{"formula": "Ag₂In₂SeSTe₂", "sg": "C2", "xc": "SevenNet-0 (machine-learned potential)", "formation energy [eV/atom]": -0.4}
{"formula": "Li₂HfCl₆ (lithium hafnium chloride)", "sg": "P3̄1m", "xc": "PET-OMAD-S+D3(BJ) (machine-learned potential)", "formation energy [eV/atom]": -2.0}
{"formula": "Sc₃In₂Al₂N₇", "sg": "R3̄m", "xc": "optB88-vdW", "remark": "doubtful: it includes the strain energy of another functional's geometry", "formation energy [eV/atom]": -1.2}
{"formula": "Hf3WCN3", "sg": "Amm2", "xc": "rev-vdW-DF2", "remark": "doubtful: it includes the strain energy of another functional's geometry", "formation energy [eV/atom]": -1.4}
{"formula": "Rb3AuI2", "sg": "Immm", "xc": "PET-MAD-S 1.6 (machine-learned potential)", "formation energy [eV/atom]": -1.3}
{"formula": "ZrSn₂S₆", "sg": "R3̄", "xc": "rVV10", "formation energy [eV/atom]": -0.8}
{"formula": "TaW₃", "sg": "Immm", "xc": "RPA@r2SCAN", "formation energy [eV/atom]": -0.1}
{"formula": "Hf₂ZnGa", "sg": "Amm2", "xc": "HSE06", "remark": "doubtful: it includes the strain energy of another functional's geometry", "formation energy [eV/atom]": -0.4}
{"formula": "InHOS", "sg": "P2₁/m", "xc": "PBEsol", "formation energy [eV/atom]": -1.0}
{"formula": "SrCaAuCu", "sg": "Amm2", "xc": "r2SCAN+SOC", "formation energy [eV/atom]": -0.5}
{"formula": "CuInSn", "sg": "P6₃mc", "xc": "r2SCAN+rVV10", "formation energy [eV/atom]": 0.1}
{"formula": "C40 vanadium disilicide", "experiment": "formation enthalpy = -112 kJ/mol (give or take 0.021, by high-temperature calorimetry)", "xc": "HSE06", "remark": "doubtful: it includes the strain energy of another functional's geometry", "formation energy [eV/atom]": -0.5}